DFT results

compound & symmetry & case & measured & theory & remark & result \\
\hline
VP2 & P6/mmm & - & - & DFT (PBE) & - & ρλ along the c-axis 4.134 10⁻¹⁶ Ω m² \\
AgAu2 & Immm & -1.5% biaxial strain in the (001) plane & - & DFT-LDA & - & volume per atom 16.4 Å³/atom \\
Bi2S2Se & P-3m1 & - & - & PET-OMat-S+D3(BJ) (machine-learned potential) & doubtful: the cell is unstable against strain in DFT & single-crystal elastic constant C11 18.66 GPa; single-crystal elastic constant C12 26.82 GPa; single-crystal elastic constant C13 17.15 GPa; single-crystal elastic constant C33 42.50 GPa; single-crystal elastic constant C44 -14.52 GPa \\
YIn2GaAs4 & Pmm2 & - & - & DFT (PBE) & - & mass per unit volume 6.149 g/cm3; mean NN distance 2.803 angstrom; lattice parameter a 4.051 angstrom; b 5.696 angstrom; lattice constant c 8.051 angstrom; average distance from the As site to its 6 nearest neighbors 2.862 angstrom \\
wurtzite AlAs & P63mc & - & AlAs (F-43m): shear modulus 42.4 GPa, Young's modulus 116 GPa & GFN1-xTB (tight binding) & - & G_VRH 27.42 GPa; Young's modulus E in the Hill approximation 72.42 GPa; single-crystal elastic constant C11 106.1 GPa; single-crystal elastic constant C12 54.30 GPa; single-crystal elastic constant C13 37.62 GPa; single-crystal elastic constant C33 134.2 GPa \\
IrCu & Pm-3m & - & - & RPBE & - & calculated energy gap 0.00 eV \\
ellisite (Tl3AsS3) & - & - & a = 9.571, c = 6.989 Å (single crystal, single-crystal diffraction), density 7.1 g/cm³ (ellisite, synthetic) & r2SCAN meta-GGA & - & lattice parameter a 9.705 angstrom; lattice constant c 7.114 angstrom; mass per unit volume 6.733 g/cm3; mean NN distance 2.596 angstrom; shortest S–neighbor distance in the first coordination shell 2.259 angstrom; longest S–neighbour distance in the first coordination sphere 2.259 angstrom \\
ordered In0.75Ga0.25N & Pc & - & - & HSE03 & - & calculated minimum direct band gap 0.886 eV \\
ordered Sc0.25Ga0.25Al0.5N & Pm & +1.6% biaxial strain in the (001) plane, other dimensions held & - & DFT-LDA & - & harmonic mean of the directional hole effective masses 3.640 m_e \\
ordered In0.5Al0.5Se0.5Te0.5 & P3m1 & +1.6% biaxial strain in the (0001) plane & - & HSE06@PBE & - & calculated energy gap 0.80 eV \\
NaLaHf2O6 & I-42m & - & - & DFT (PBEsol) & - & volume per atom 13.2 Å³/atom \\
Cu3S2Se & P3m1 & - & - & HSE06 hybrid DFT & - & calculated energy gap 0.00 eV \\
ordered Cd0.2Zn0.8Se & I-4m2 & -2% uniaxial strain along [001] & - & DFT (PBE) & - & total energy per atom referenced to zero strain 1.304 meV/atom; uniaxial stress (tension positive) -0.805 GPa \\
ordered Sc0.6In0.4N & R-3m & +1.5% biaxial strain in the (0001) plane, other dimensions held & - & DFT (PBE) & without LO-TO splitting & highest optical phonon frequency at Γ 581 1/cm \\
Sn2Pb3Si3 & Pm & - & - & r2SCAN+rVV10 & - & electronic density of states near the Fermi level (within about 0.2 eV) 0.257 states/eV per atom \\
Na2IrO3 & C2/m & -1.2% uniaxial strain along [010] & Na2IrO3 (C2/m): a = 5.43, b = 9.4, c = 5.61 Å (single crystal, single-crystal XRD, on the paper's own axes) & DFT (PBEsol) & - & lattice parameter a 5.488 angstrom; b 9.323 angstrom; lattice constant c 5.566 angstrom; mass per unit volume 7.073 g/cm3; mean NN distance 2.110 angstrom; shortest Ir–neighbor distance in the first coordination shell 2.025 angstrom \\
RhCo2Ag & P3m1 & - & - & SCAN & - & magnetic moment 1.05 μB/atom \\
ordered In0.8Al0.2As0.4Sb0.6 & R3m & - & - & PET-OMAD-S+D3(BJ) (machine-learned potential) & - & volume per atom 29.8 Å³/atom \\
GeSi5 & Pmma & at 4.5 GPa & - & GFN1-xTB (tight binding) & without LO-TO splitting & highest optical phonon frequency at Γ 480 1/cm \\
YSc3AlN5 & Imm2 & -1.2% biaxial strain in the (010) plane & - & DFT (PBEsol) & - & volume per atom 11.1 Å³/atom \\
Ti2Re2S7Se & P3m1 & - & - & DFT (PBE) & doubtful: it includes the strain energy of another functional's geometry & enthalpy of formation -0.68 eV/atom \\
ordered BiSbSe1.5Te1.5 & Pm & -1.5% biaxial strain in the (001) plane & - & PBE+D3(BJ) & - & lattice parameter a 7.176 angstrom; b 4.138 angstrom; lattice constant c 10.29 angstrom; mass per unit volume 7.163 g/cm3; mean NN distance 2.900 angstrom; shortest Bi–neighbor distance in the first coordination shell 2.870 angstrom \\
Th2Zn & I4/mcm & - & - & DFT (PBEsol) & - & single-crystal elastic constant C33 107.3 GPa; single-crystal elastic constant C44 41.50 GPa; Voigt-Reuss-Hill Poisson ratio ν_VRH 0.308; isotropic aggregate V_P 3.244 km s⁻¹; isotropic aggregate V_S 1.708 km s⁻¹; Debye temperature from elastic constants 192.7 K \\
TlTeCl & - & sheet & - & DFT (PBE) & - & conduction band minimum below the vacuum level 5.44 eV \\